First-principles data

Crystal & Symmetry & System & Theory & Remark & Result & measured \\
\hline
Pd₆Sc₃In₂Y & No. 71 & - & PBEsol & - & transverse speed of sound in a polycrystal 2.046 km/s; elastic Debye temperature 263.4 K & - \\
GeS₂ & No. 43 & rhodium substitutional on germanium (RhGe) (site 2 of 2), substituted fraction x = 1/12 & PBEsol & - & net spin moment of the cell 1 μB; largest spin moment on one atom 0.297 μB & - \\
MnCsBr₃(101̄0) surface & No. 194 & 13.1 Å thick film & HSE06 & not the ground state & largest spin moment on one atom 4.650 μB & - \\
L21 GaRu₂V & - & iron substitutional on ruthenium (Fe_Ru), substituted fraction x = 1/16 & r2SCAN+rVV10 & - & density of states within about 0.4 eV of the Fermi level 0.218 states/eV per atom & - \\
BaMgAu & P4/nmm & (101) surface, 4.0 Å film & WC & doubtful & density of states within about 0.2 eV of the Fermi level 0.653 states/eV per atom & - \\
Al₃Au₂NiZrSc₂(010) surface & No. 38 & 12.5 Å thick film & r2SCAN & - & mean distance to the nearest neighbour 2.634 Å; distance between the film's outermost nuclei 10.91 Å; shortest distance between two atoms 2.454 Å & - \\
Na2NiCrF7 & Imma & neutral F vacancy (next to 1 Cr and 1 Ni), 44-atom cell & r2SCAN & not the ground state & net spin moment of the cell 19 μB; largest spin moment on one atom 2.566 μB & - \\
PdMoHf₂ & No. 123 & - & vdW-DF-cx & - & density of states within about 0.2 eV of the Fermi level 0.657 states/eV per atom; mean Fermi velocity 4.117 10⁵ m/s & - \\
CrNi7 & Fm-3m & neutral C interstitial, 32-atom cell, Ni-rich & r2SCAN & doubtful & formation energy 0.72 eV & - \\
PtCa₂Sr & No. 62 & neutral oxygen interstitial (Oᵢ), relative to the pure elements, supercell of 32 atoms & r2SCAN & - & formation energy -5.59 eV & - \\
Cs3Rb2I5 & C2/m & (100) surface, 22.9 Å film & PBEsol & - & ionization potential 4.82 eV & - \\
Al₄AuSc₅(101) surface & No. 123 & 9.9 Å thick film & r2SCAN & - & surface energy 1.59 J/m² & - \\
Ba₂Ir₂BSn₂ & No. 12 & - & vdW-DF-C09 & - & density of states within about 0.4 eV of the Fermi level 0.418 states/eV per atom & - \\
Fe5Al8 & I-43m & Sb substituting for Al (12-fold site), 1 in 16 & r2SCAN & doubtful & net spin moment of the cell 17.39 μB & - \\
NaGeP(101̄0) surface & No. 186 & 12.5 Å thick film & r2SCAN+rVV10 & - & electron affinity 3.52 eV & - \\
Pd2AuBi & Fm-3m & - & HSE03 & - & density of states within about 0.4 eV of the Fermi level 0.301 states/eV per atom & - \\
SnGa₃Pt₄Sr₂ & No. 115 & lead substitutional on tin (PbSn), substituted fraction x = 1/4 & r2SCAN & - & substitution energy 0.77 eV & - \\
Al₂GaCu₅ & No. 139 & - & PBEsol & - & formation energy -0.17 eV per atom & - \\
PdK₂F₃Br(010) surface & No. 38 & 19.8 Å thick film & GAM & doubtful: it includes the strain energy of another functional's geometry & surface energy 0.37 J/m² & - \\
MoWS₄ & - & scandium substitutional on molybdenum (ScMo) in a sheet, substituted fraction x = 1/6 & r2SCAN+rVV10 & doubtful & substitution energy 0.10 eV & - \\
Ru₂SrBaO₆ & No. 194 & - & SevenNet-l3i5 (machine-learned potential) & doubtful: the cell and its end members may not have kept one structure & energy of mixing from BaRuO3 and SrRuO3 in the P63/mmc structure -2.657 meV/atom & - \\
Zn₈S₅Se₃ & No. 160 & - & HSE06 & - & calculated widest gap near the Fermi level 2.567 eV; calculated gap between filled and empty levels 2.567 eV & - \\
Cu₅Pd₆V(010) surface & No. 65 & 5.8 Å thick film & r2SCAN+SOC & - & work function 4.63 eV & - \\
VOF3 & P21/c & - & rVV10 & - & volume 13.4 Å³ per atom & volume 13.02 Å³/atom (183 K, diffraction) \\
SrN(001) surface & No. 12 & 19.9 Å thick film & r2SCAN & - & mean distance to the nearest neighbour 2.204 Å; distance between the film's outermost nuclei 18.49 Å; shortest distance between two atoms 1.208 Å & - \\
ZrHfGe₂ & No. 26 & - & PBEsol & - & density of states within about 0.4 eV of the Fermi level 0.296 states/eV per atom & - \\
Ba₄Sb₃ & No. 220 & neutral antimony interstitial (Sbᵢ), periodic cell with 28 atoms & rMS-RPBEl & - & density of states within about 0.4 eV of the Fermi level 0.472 states/eV per atom & - \\
MgAu2F8 & C2/m & sheet, 2 layers & rVV10 & - & electron affinity 6.60 eV & - \\
Eu₂O₂S & No. 164 & - & HSE06 & - & net magnetic moment 2.40 μB per atom & - \\
Pd₂Au₅W & No. 69 & - & TM & - & density of states within about 0.4 eV of the Fermi level 0.666 states/eV per atom & - \\
4H-NbSe₂ & No. 187 & tellurium substitutional on selenium (TeSe) (site 3 of 4), substituted fraction x = 1/24 & r2SCAN-L & - & density of states within about 0.4 eV of the Fermi level 0.754 states/eV per atom & - \\
Ti₂NbTeSe₅ & No. 8 & - & r2SCAN+SOC & - & density of states within about 0.4 eV of the Fermi level 0.478 states/eV per atom & - \\